antiperovskite Ca3SnO [Pm-3m], at 0.5 GPa by mBEEF => calculated smallest direct gap 0.271 eV
C7H8N2O2 [Cc] by rVV10 => calculated smallest direct gap 1.722 eV [measured: optical gap 2.49 eV (powder, diffuse reflectance)]
C14H12O8S4 [P-1], uniaxial strain ε = +2.4% along [100] by HSE06+D3(BJ) => calculated smallest direct gap 1.670 eV, hole effective mass (harmonic mean over directions) 2.206 m₀
Mg2Cd3ZnS6 [P2/m], [001] axis strained by -3%, remaining dimensions unchanged by WC (remark: doubtful: the gap is so narrow that the bands may be crossed or inverted) => calculated smallest direct gap 0.815 eV
α-cristobalite GeO2 [P41212], -2.4% uniaxial strain along [110], other dimensions held by GW (G0W0@PBEsol) => calculated smallest direct gap 5.982 eV [measured: unstrained GeO2 (rutile, P42/mnm): band gap 4.68 eV (10 K, optical absorption)]
2H-copper aluminum oxide [P6_3/mmc], uniaxial strain ε = +0.8% along [11-20] by HSE06 => calculated smallest direct gap 3.979 eV, total energy per atom referenced to zero strain 0.522 meV/atom, uniaxial normal stress (compression negative) 2.169 GPa
C32H22O2 [P2_1/c], under an applied pressure of 2 GPa by r2SCAN+rVV10 => calculated smallest direct gap 1.663 eV
BaBi2Al2O7 [R32], uniaxial strain ε = -1% along [0001] by HSE06 => calculated smallest direct gap 4.761 eV, total energy per atom referenced to zero strain 0.541 meV/atom, uniaxial normal stress (compression negative) -0.770 GPa
CH8N4O4Te [P-1] by HSE06+D3(BJ) => calculated smallest direct gap 4.580 eV, hole effective mass (harmonic mean over directions) 2.493 m₀
P2TeSe8 [C2/m] by r2SCAN+D3(BJ) (remark: doubtful: it relaxed to a cell whose proportions differ from the given one's by over 8%) => calculated smallest direct gap 0.260 eV
Nb2Os3Sn2 [R3m] by PBEsol (remark: doubtful: the gap is so narrow that the bands may be crossed or inverted) => calculated smallest direct gap 0.713 eV
C6H2F4O2 [P2_1/c], +1% biaxial strain parallel to (010) by DD-RSH-CAM => calculated smallest direct gap 6.640 eV